| Formula | Symmetry | Case | measured | Method | Enthalpy of formation [eV per atom] |
|---|---|---|---|---|---|
| AuInMoS4 | No. 2 | - | - | r2SCAN+rVV10 | -0.7 |
| BiSb2Se5 | C2/m | - | - | r2SCAN+rVV10 | -0.3 |
| Mn2HfSe4 | No. 10 | - | - | r2SCAN+rVV10 | -1.2 |
| Cu2ZrRuO6 | No. 1 | - | - | DFT-r2SCAN | -1.7 |
| BaGeO2(SO4) | No. 2 | - | - | DFT-r2SCAN | -2.2 |
| ZrTi2Mo2N5 | No. 166 | - | - | DFT-r2SCAN | -1.2 |
| Ca2TaTe4 | P2/m | - | - | DFT-r2SCAN | -1.2 |
| Pb2NiSi2O7Br | No. 100 | - | - | DFT-HSE06 | -1.9 |
| Ag2MgO2 | No. 92 | - | - | DFT-r2SCAN | -1.2 |
| Fr2BiCu3F11 | Cm | - | - | r2SCAN+U | -2.3 |
| PdSiS3 | No. 55 | - | - | rev-vdW-DF2 | -0.6 |
| In2NbO3 | No. 14 | - | - | DFT-r2SCAN | -1.9 |
| tin(IV) sulfide | No. 122 | no spin | SnS2 (berndtite, P-3m1): formation enthalpy = -40 kcal/mol | r2SCAN+rVV10 | -0.4 |
| Cu2Ta4O11 | No. 15 | - | - | DFT-r2SCAN | -2.6 |
| Rh2WO6 | P42/mnm | - | - | r2SCAN+U | -1.5 |
| YMo3O6 | No. 12 | - | - | DFT-r2SCAN | -2.3 |
| double perovskite Nd2MgIrO6 | - | - | - | DFT-r2SCAN | -2.7 |
| Ti2GeO5 | No. 74 | - | - | r2SCAN+U | -2.8 |
| Ba6Cu2Nb5O21 | P2/m | - | - | DFT-r2SCAN | -2.8 |
| ScMnInBi3 | No. 156 | - | - | r2SCAN+rVV10 | -0.3 |
| Bi2WO6 | Aea2 | - | Bi2WO6 (Pca21): formation enthalpy = -1441 kJ/mol (oxide-melt solution calorimetry) | DFT-HSE06 | -1.6 |
| InTe2 | No. 1 | - | - | r2SCAN+rVV10 | -0.3 |
| ScW | No. 129 | - | - | DFT-r2SCAN | 0.1 |
| TiIn2Ge | No. 59 | - | - | DFT-r2SCAN | -0.3 |
| In7Te | No. 225 | - | - | DFT-r2SCAN | 0.0 |
| lithium gallium oxide | No. 36 | no spin | - | r2SCAN+U | -2.2 |
| Mg3NiSb | No. 3 | - | - | r2SCAN+rVV10 | -0.2 |
| In2MoO6 | No. 193 | - | - | DFT-r2SCAN | -1.7 |
| Nb4Mn6ZnGa | P-3m1 | - | - | DFT-r2SCAN | -0.1 |
| Rb3Li3CdCoMnSe6 | C2/m | - | - | r2SCAN+rVV10 | -1.2 |
| TaMoMnFe3 | No. 186 | - | - | DFT-r2SCAN | 0.0 |
| GdIn2O4 | No. 11 | - | - | DFT-r2SCAN | -2.4 |